Computed values

compound; symmetry; theory; remark; bulk modulus K [GPa]; experimental value
SnSiO4; No. 65; rVV10; -; 221; -
TiPtNiAl3; No. 38; EAM (force field); doubtful: it relaxed to a cell whose proportions differ from the given one's by over 8%; 131; -
MoW2O9; No. 65; PET-MAD-S 1.6 (machine-learned potential); -; 167; -
HfZrBr6Cl2; No. 1; MACE-MPA-0+D3(BJ) (machine-learned potential); -; 12; -
rock-salt indium nitride; No. 225; PET-MAD-S 1.6 (machine-learned potential); -; 186; bulk modulus 170 GPa
IrSbS; No. 31; PET-MAD-S 1.6 (machine-learned potential); -; 127; -
Hf2ZrS4TeSe; No. 8; r2SCAN+D3(BJ); -; 31; -
TiNbGeSi3; C2; SevenNet-l3i5 (machine-learned potential); -; 144; -
In4SbAs3; No. 215; optB88-vdW; -; 46; -
Mg2SnSiN4; No. 4; MACE-MPA-0 (machine-learned potential); -; 137; -
InGa3P2As2; No. 42; SevenNet-0 (machine-learned potential); -; 65; -
Ta3NbC4; No. 221; r2SCAN meta-GGA; -; 333; -
In2Ga2As3Sb; Amm2; DFT-LDA; -; 61; -
rock-salt SrS; Fm-3m; DFT (PBE); -; 49; bulk modulus 58 GPa
Hf2Ti5N7; No. 12; SevenNet-0 (machine-learned potential); -; 276; -
AgPb; No. 221; DFT (PBE); -; 53; -
PtPb4; No. 68; PET-OMAD-S (machine-learned potential); -; 44; -
Hf2SnS6; No. 12; SevenNet-l3i5+D3(BJ) (machine-learned potential); -; 43; -
TiIrO4; No. 65; SevenNet-l3i5 (machine-learned potential); -; 233; -
LuAlTa2O8; Immm; SevenNet-0 (machine-learned potential); -; 179; -
Ga4Sb3P; No. 215; PET-MAD-S 1.6 (machine-learned potential); -; 54; -
LaSnPb2; No. 123; PET-OMat-S (machine-learned potential); -; 47; -
Ta3Ge2Si4; No. 21; PET-OMat-S (machine-learned potential); -; 170; -
chalcopyrite BeSiAs2; -; DFT (PBE); -; 77; -
In6Al5GaP10As2; No. 1; PET-OMAD-S (machine-learned potential); -; 70; -
CrMoN2; No. 194; SevenNet-0 (machine-learned potential); -; 312; -
TiAl2GaO6; No. 146; SevenNet-l3i5 (machine-learned potential); -; 218; -
CsScMoWO8; No. 156; MACE-MPA-0 (machine-learned potential); -; 22; -
ZrTiSi2; No. 26; PET-OMat-S (machine-learned potential); -; 140; -
SnSi3; No. 42; GFN1-xTB (tight binding); -; 76; -
AlInGa6Sb8; F-43m; PET-OMat-S (machine-learned potential); -; 41; -
GeSb2Se4; No. 160; DFT-LDA; -; 49; -